Computed values

A sheet of ZrMoSe4 was studied in DFT (PBE), where its theoretical VBM–CBM gap equals 0.00 eV. Within DFT (PBE), rutile germanium dioxide (at 3 GPa) is found to have a theoretical VBM–CBM gap of 1.52 eV. In experiments on GeO2 (rutile, P42/mnm) at ambient pressure, the band gap is 4.68 eV (10 K, optical absorption). monoclinic InGaTeSe (space group P2/m) (-1.6% uniaxial strain along [001]) was studied in DFT (PBE), where its theoretical VBM–CBM gap equals 0.00 eV. Within DFT (PBEsol), hexagonal TaC<sub>2</sub> (space group P6/mmm) (on the lattice of TaB2) is found to have a theoretical VBM–CBM gap of 0.00 eV. trigonal NbSn<sub>2</sub>S<sub>6</sub> (space group P-3m1) was studied in LDA (VWN), where its theoretical VBM–CBM gap equals 0.00 eV. Within DFT-LDA, tetragonal SrSe<sub>2</sub> (space group I4/mmm) is found to have a theoretical VBM–CBM gap of 0.17 eV. Within SCAN, monoclinic In<sub>3</sub>AlB<sub>2</sub>N<sub>6</sub> (space group Cm) is found to have a theoretical VBM–CBM gap of 0.97 eV. Within DFT (PBE), cubic Fe<sub>3</sub>Pb (space group Fm-3m) is found to have a theoretical VBM–CBM gap of 0.00 eV.